Simulation summary

Formula & Symmetry & Case & Method & Result & experiment \\
\hline
Nb2CP & Pmc21 & at 4.5 GPa & r²SCAN & mass density 6.812 g cm⁻³; nearest-neighbor distance averaged over all atoms 2.185 Å; mean bond length between the P site and its 4 nearest neighbours 2.477 Å & Nb2CP (P63/mmc) at ambient pressure: density 7.09 g/cm³ (theoretical density from lattice parameters) \\
HfSnSe$_4$ & Cmmm, no. 65 & - & GGA-PBEsol & mass density 6.460 g cm⁻³; nearest-neighbor distance averaged over all atoms 2.635 Å; a 8.878 Å; unit cell dimension b 9.051 Å; c-axis lattice parameter 3.922 Å; mean bond length between the Sn site and its 6 nearest neighbours 2.697 Å & - \\
CuAu-type AIS & - & - & r²SCAN & mass density 4.855 g cm⁻³; nearest-neighbor distance averaged over all atoms 2.503 Å & AgInS2 (chalcopyrite, I-42d): density 5 g/cm³ (low-temperature form) \\
SnGe$_3$Te$_4$ & Cmmm, no. 65 & - & GGA-PBE & mass density 6.198 g cm⁻³; nearest-neighbor distance averaged over all atoms 3.014 Å; a 8.631 Å; unit cell dimension b 12.20 Å; c-axis lattice parameter 4.311 Å; mean bond length between the Te site and its 6 nearest neighbours 3.051 Å & - \\
Ti3AlN & Pm-3m & - & GGA-PBE & mass density 4.358 g cm⁻³; nearest-neighbor distance averaged over all atoms 2.235 Å; a 4.128 Å; mean bond length between the N site and its 6 nearest neighbours 2.064 Å & a = 4.11 Å (cubic antiperovskite) \\
Ag$_2$Na$_2$Cl$_3$Br & Pmm2, no. 25 & - & GGA-PBE & mass density 3.949 g cm⁻³; nearest-neighbor distance averaged over all atoms 2.810 Å; a 4.071 Å; unit cell dimension b 5.788 Å; c-axis lattice parameter 7.995 Å; mean bond length between the Na site and its 6 nearest neighbours 2.895 Å & - \\
PbZr$_3$O$_4$F$_6$ & Fm$\bar{3}$m, no. 225 & +0.75% biaxial strain in the (001) plane & GGA-PBEsol & mass density 6.707 g cm⁻³; nearest-neighbor distance averaged over all atoms 2.181 Å; distance from lead to the closest atom in its first coordination shell 2.538 Å; longest Pb bond length in the first coordination shell 2.538 Å; ε$_⊥$ (normal to the (001) plane) -0.772 % & - \\
MnP-type vanadium monoarsenide & - & - & GGA-PBEsol & mass density 7.086 g cm⁻³; nearest-neighbor distance averaged over all atoms 2.410 Å; a 5.791 Å; unit cell dimension b 3.278 Å; c-axis lattice parameter 6.216 Å; mean bond length between the V site and its 6 nearest neighbours 2.514 Å & density 6.28 g/cm³, a = 5.85, b = 3.366, c = 6.289 Å (powder X-ray diffraction, on the paper's own axes) \\